First-principles data

| compound | space group | system | method | remark | result | expt. |
|---|---|---|---|---|---|---|
| tetragonal magnesium titanate | #140 | - | rigid-ion Morse (force field) | - | lowest Γ-point phonon frequency excluding acoustic modes (imaginary reported as negative) -224.1 cm-1 | - |
| tetragonal La1 Ni2 Si1 Zn1 | #107 | - | DFT-PBE | - | volume per atom 17 Å^3/atom | - |
| RuNiSi4 | R-3m | - | DFT-PBE | - | volume per atom 14 Å^3/atom | - |
| alpha-PbO | P4/nmm | - | DFT (LDA) | without LO-TO splitting | highest optical phonon frequency at Γ 434 cm-1 | - |
| trigonal C2 Ge1 Sn3 | #156 | - | revPBE+D3(BJ) | - | DOS within ~0.4 eV of E_F 0.157 states/eV per atom | - |
| rhombohedral Co4 Fe2 In1 Sb1 | #166 | - | DFT-PBE | - | lowest Γ-point phonon frequency excluding acoustic modes (imaginary reported as negative) 78.37 cm-1 | - |
| hexagonal Ba1 Pd5 | #191 | - | DFT (LDA) | - | calculated density 10.13 g cm⁻³; mean NN distance 2.738 angstrom; lattice parameter a 5.434 angstrom; lattice constant c 4.293 angstrom; mean distance between the barium site and the 18 closest atoms 3.354 angstrom | density = 9.66 g/cm³ (CaCu5 type, X-ray density, X-ray powder diffraction), a = 5.503, c = 4.351 Å (powder X-ray diffraction) |
| tetragonal Bi1 Cl6 Li1 Rb2 | #123 | - | DFT-PBE | - | lowest Γ-point phonon frequency excluding acoustic modes (imaginary reported as negative) -29.09 cm-1 | - |
| tetragonal Br2 Ge1 I1 Rb1 | #123 | - | PBE+D3(BJ)-ATM | - | volume per atom 35 Å^3/atom | - |
| AcN | P63mc | +1.5% biaxial strain in the (0001) plane, other dimensions held | DFT-r2SCAN | without LO-TO splitting | highest optical phonon frequency at Γ 378 cm-1 | - |
| trigonal Mo1 S7 Se1 Ti3 | #156 | +1.2% [11-20] uniaxial strain | PBE+D3(BJ) | - | strain energy 1.018 meV atom⁻¹; σ_uniaxial (tensile > 0) 1.630 GPa | - |
| TiMoRu2 | P4/mmm | - | LAK | doubtful: it includes the strain energy of another functional's geometry | formation energy per atom -0.3 eV/atom | - |